DFT results

According to SCAN, Mo2SSe2Te (space group P3m1) (P3m1 order with 27% unlike pairs) (remark: doubtful: it includes the strain energy of another functional's geometry) has an energy difference ΔE with respect to the P3m1 arrangement having 31% dissimilar-atom pairs of -2.124 meV/atom.
In experiments on La3NbO7 (Cmcm), a = 11.176, b = 7.639, c = 7.761 Å (polycrystal, X-ray diffraction, on the paper's own axes). According to r²SCAN, La3NbO7 (space group Cmcm, no. 63) (-2.4% biaxial strain in the (001) plane) has an a of 10.91 Å, a b-axis length of 7.375 Å, a cell length c of 7.914 Å, a crystal density of 6.481 g cm⁻³, an average nearest-neighbor distance of 2.138 Å and a shortest Nb–neighbor distance in the first coordination shell of 1.973 Å.
At the r²SCAN level, L12 Pd3Au (+1% biaxial strain in the (110) plane) (remark: doubtful) shows an average band velocity magnitude at EF of 2.660 10⁵ m/s.
According to r²SCAN, a nanosheet of Al2SeS has a valence band maximum below the vacuum level of 6.19 eV.